A 2D sheet of ordered Sn$_{0.5}$Ge$_{0.5}$S was studied in PBE0@PBE, where its calculated VBM–CBM gap equals 2.44 eV.
Within optB88-vdW, a sheet of ZrSSe (remark: doubtful) is found to have an E$_{vac}$ − E$_{CBM}$ of 5.41 eV.
In experiments on MgGa2O4 (spinel, Fd-3m), the density is 5.298 g/cm³ (X-ray density). Within PBEsol, inverse spinel MgGa$_{2}$O$_{4}$ (space group Imma, No. 74) is found to have a cell parameter a of 5.826 angstrom, a b-axis length of 5.917 angstrom, a lattice parameter c of 8.258 angstrom, a D$_{calc}$ of 5.315 g/cm³, a mean NN distance of 1.912 angstrom and a minimum distance from Mg to its nearest neighbors of 2.038 angstrom.
When unstrained PtFe (P4/mmm) is measured, the net moment is 1.7 μB/atom. Within PBE, PtFe (space group R-3m) (+1.5% shear strain between [0001] and [1-100]) is found to have a net spin moment of 1.58 μ_B/atom.
Within PBE, Ge$_{2}$SiN$_{4}$ (space group P2$_{1}$/m, No. 11) (+2% uniaxial deformation along [001]) is found to have an atomic volume of 12.1 Å³/atom.
Within PET-OMat-S (machine-learned potential), TiAl intermetallic (space group P-6m2, No. 187) is found to have a lowest optical phonon frequency at Γ (imaginary shown as negative) of 204.9 1/cm.
ordered MgS$_{0.5}$Se$_{0.5}$ (space group P3m1, No. 156) was studied in PET-OMat-S (machine-learned potential), where its atomic volume equals 25.0 Å³/atom.
NiPtAg$_{2}$Ru$_{4}$ intermetallic (space group P4/mmm, No. 123) (keeping the NiPtAg$_{2}$Cu$_{4}$ lattice) was studied in vdW-DF, where its density of electronic states g(E) within roughly 0.4 eV on either side of the Fermi level equals 1.284 states/eV per atom.
ordered Sn$_{0.25}$Ge$_{0.625}$Si$_{0.125}$ (space group Pm, No. 6) (+4.5% uniaxial deformation along [100]) was studied in GFN1-xTB (tight binding), where its atomic volume equals 25.8 Å³/atom.
Within LDA, HfTiB2 (space group P21/m) (+1% biaxial strain in the (001) plane, other dimensions held) is found to have a density of electronic states g(E) within roughly 0.2 eV on either side of the Fermi level of 0.520 states/eV per atom, a ΔE vs. the undeformed cell of 3.861 meV atom⁻¹ and a ⟨σ$_{∥}$⟩ (tension positive) of 5.269 GPa.
Within rev-vdW-DF2, Ge2Si (space group I-4m2) (+2% biaxial strain in the (110) plane) (remark: doubtful: the gap is so narrow that the bands may be inverted) is found to have a m$_{h}$* (harmonic average over directions) of 0.048 m0.
ordered Mg$_{0.25}$Zn$_{0.75}$O (space group P3m1, No. 156) (biaxially strained by +0.8% in the (0001) plane) was studied in GLLB-SC, where its m$_{h}$* (harmonic average over directions) equals 0.923 m0.
breithauptite (NiSb) (space group P63/mmc) (+1% biaxial strain in the (0001) plane) was studied in MACE-MPA-0 (machine-learned potential), where its ΔE vs. the undeformed cell equals 2.524 meV atom⁻¹ and its ⟨σ$_{∥}$⟩ (tension positive) equals 2.247 GPa.
Experiment gives Cu2ZnSnSe4 (I-42m) a volume of 22.93 Å³/atom (diffraction). Within PET-OMat-S (machine-learned potential), copper zinc tin selenide (Cu$_{2}$ZnSnSe$_{4}$) (space group Pmm2, No. 25) is found to have an atomic volume of 23.9 Å³/atom.
A 2D sheet of BP was studied in PBE, where its mean NN distance equals 1.855 angstrom, its thickness between the outermost atoms equals 0.000 angstrom, its cell parameter a equals 3.212 angstrom and its average of the 3 shortest interatomic distances from the P site equals 1.855 angstrom.
Within PBEsol, SiO2 (space group P1) (-0.5% biaxial strain in the (001) plane) is found to have a distance from silicon to the furthest atom in its first coordination sphere of 1.652 angstrom and a relative change in the (001) interplanar spacing of 0.487 %.
Within r2SCAN, inverse perovskite Sr$_{3}$PbO is found to have a shear modulus (VRH average) of 38.62 GPa, a VRH Young's modulus of 90.77 GPa, an elastic stiffness constant C$_{11}$ of 93.34 GPa, an elastic stiffness constant C$_{12}$ of 23.18 GPa, an elastic stiffness constant C$_{44}$ of 41.19 GPa and a Hill-averaged Poisson ratio of 0.175.
Within PBEsol, Se (space group C2/m, No. 12) (pressurized to 3 GPa) (remark: doubtful: the k-mesh, or the interpolation on it, may be too coarse) is found to have a density of electronic states g(E) within roughly 0.2 eV on either side of the Fermi level of 0.141 states/eV per atom.
PtAl$_{4}$ intermetallic (space group Ccce, No. 68) was studied in PBE, where its atomic volume equals 17.9 Å³/atom.
Within SevenNet-l3i5 (machine-learned potential), V$_{2}$MnCo intermetallic (space group P4/mmm, No. 123) is found to have an atomic volume of 12.0 Å³/atom.
Within PET-MAD-S 1.6 (machine-learned potential), Pb6SnS7 (space group R-3m) (at 3 GPa) is found to have an atomic volume of 25.2 Å³/atom.
A 2D sheet of tin sulfide (SnS$_{2}$) (+1.5% in-plane biaxial strain) was studied in HSE06@PBE, where its calculated VBM–CBM gap equals 2.37 eV.
TiSiO$_{4}$ (space group P-3m1, No. 164) (pressurized to 2 GPa) was studied in r2SCAN, where its atomic volume equals 19.8 Å³/atom.
Within HSE06@PBE, BaFCl (space group P4/nmm) (on the lattice of BaFBr) is found to have a calculated VBM–CBM gap of 6.90 eV.
Within MEAM (force field), delta-TiN (biaxially strained by +2% in the (110) plane) is found to have a ΔE vs. the undeformed cell of 14.79 meV atom⁻¹ and a ⟨σ$_{∥}$⟩ (tension positive) of 11.98 GPa.
Within SevenNet-0 (machine-learned potential), ordered ZnSe$_{0.5}$Te$_{0.25}$S$_{0.25}$ (space group Fmm2, No. 42) is found to have an atomic volume of 24.2 Å³/atom.
ordered Cd$_{0.8}$Hg$_{0.2}$Se (space group Imm2, No. 44) was studied in Stillinger-Weber (force field), where its shear modulus (VRH average) equals 28.41 GPa and its VRH Young's modulus equals 72.33 GPa.
ordered ZrS$_{0.5}$Se$_{1.5}$ (space group C2, No. 5) was studied in PBEsol, where its calculated smallest direct gap equals 1.683 eV.
SiC$_{3}$ (space group P-4m2, No. 115) was studied in PBEsol, where its atomic volume equals 8.0 Å³/atom.
Within PBEsol, Cd$_{6}$S$_{4}$SeTe (space group P3m1, No. 156) is found to have a formation energy from the elements of -0.56 eV per atom.
AuI (space group P42/ncm) was studied in r2SCAN+rVV10, where its calculated smallest direct gap equals 2.037 eV.
LaIn6 (space group P4/nbm) was studied in MACE-MPA-0 (machine-learned potential), where its shear modulus (VRH average) equals 12.23 GPa, its VRH Young's modulus equals 33.72 GPa, its elastic stiffness constant C$_{11}$ equals 67.10 GPa, its elastic stiffness constant C$_{12}$ equals 31.34 GPa, its elastic stiffness constant C$_{13}$ equals 35.48 GPa and its elastic stiffness constant C$_{33}$ equals 81.07 GPa.